At the DFT-PBEsol level, Co3NiFe8 [#221] shows a formation enthalpy of 0.55 eV/atom. According to PET-OMat-S (machine-learned potential), Cs2HfMgBr6 [#164] has a formation enthalpy of -1.53 eV/atom. At the DFT-PBE level, Co3NiSn4 [#146] shows a formation enthalpy of 0.03 eV/atom. According to DFT-PBEsol, SrAgSCl [#129] has a formation enthalpy of -1.41 eV/atom. At the DFT-r2SCAN level, Pt6SbP [#107] (remark: doubtful: it includes the strain energy of another functional's geometry) shows a formation enthalpy of -0.11 eV/atom. According to SevenNet-0 (machine-learned potential), MoNbRe2 [C2/m] has a formation enthalpy of -0.12 eV/atom. At the DFT-PBEsol level, Ga4AlBSb6 [#8] shows a formation enthalpy of 0.04 eV/atom. At the SevenNet-l3i5 (machine-learned potential) level, ScGaO3 [#8] shows a formation enthalpy of -2.61 eV/atom. At the DFT-PBEsol level, CsRbSbTlCl6 [F-43m] shows a formation enthalpy of -1.40 eV/atom. According to PET-OMat-S (machine-learned potential), Ge2TeS [#123] has a formation enthalpy of -0.04 eV/atom. According to LAK, WMoN2 [#164] (remark: doubtful: it includes the strain energy of another functional's geometry) has a formation enthalpy of -0.25 eV/atom. At the rSCAN level, Pb2FeNbO6 [#38] (remark: doubtful: it includes the strain energy of another functional's geometry) shows a formation enthalpy of -1.99 eV/atom. At the DFT-PBE level, CsLiTa2O6 [#123] (remark: doubtful: it includes the strain energy of another functional's geometry) shows a formation enthalpy of -2.52 eV/atom. As measured, CuSbSe2 (Pnma) has a formation enthalpy of -98.49 kJ/mol (powder, 298 K, EMF). At the LAK level, CuSbSe2 [#160] (remark: doubtful: it includes the strain energy of another functional's geometry) shows a formation enthalpy of -0.03 eV/atom. According to r2SCAN+D3(BJ), Ge3C [#156] has a formation enthalpy of 0.53 eV/atom. At the DFT-PBEsol level, SrZnTaO4 [#107] shows a formation enthalpy of -2.33 eV/atom. Experimentally, MgAg (Pm-3m) has a formation enthalpy of -36.9 kJ/mol (273 K, tin solution calorimetry). According to DFT-r2SCAN, MgAg [#63] has a formation enthalpy of -0.16 eV/atom. At the PET-OMat-S (machine-learned potential) level, CuNiSn [#139] shows a formation enthalpy of -0.11 eV/atom. Measurements on CdO (monteponite, Fm-3m) find a formation enthalpy of -258.2 kJ/mol. According to SevenNet-0+D3(BJ) (machine-learned potential), CdO [#216] has a formation enthalpy of -1.04 eV/atom. At the DFT-PBE level, SnSi2 [#139] shows a formation enthalpy of 0.40 eV/atom. According to DFT-PBE, TiNbO4 [#115] has a formation enthalpy of -2.67 eV/atom. According to rSCAN, KNaVNbO6 [#47] (remark: doubtful: it includes the strain energy of another functional's geometry) has a formation enthalpy of -2.48 eV/atom. At the DFT-PBE level, Si2Sb2O [#36] (remark: doubtful: it includes the strain energy of another functional's geometry) shows a formation enthalpy of -0.45 eV/atom. At the SevenNet-0 (machine-learned potential) level, Hg2AsBr [P3m1] shows a formation enthalpy of -0.09 eV/atom. According to PET-OMAD-S (machine-learned potential), ZrHfS4 [#65] has a formation enthalpy of -1.49 eV/atom. According to SevenNet-l3i5 (machine-learned potential), TiSi3O8 [#42] has a formation enthalpy of -2.84 eV/atom. According to PET-OMat-S (machine-learned potential), Cs2Sn2Cl3Br3 [P4mm] has a formation enthalpy of -1.49 eV/atom. At the SevenNet-0 (machine-learned potential) level, InAgO [#111] shows a formation enthalpy of -0.36 eV/atom. According to DFT (LDA), TaW2CN2 [Amm2] has a formation enthalpy of -0.87 eV/atom. At the SevenNet-0+D3(BJ) (machine-learned potential) level, Li3SrInTe4 [P-43m] shows a formation enthalpy of -0.71 eV/atom. At the DFT-PBE level, τ-Zr2Co21B6 shows a formation enthalpy of -0.28 eV/atom. At the MACE-MPA-0+D3(BJ) (machine-learned potential) level, CdZn2Al2O6 [#160] shows a formation enthalpy of -2.14 eV/atom.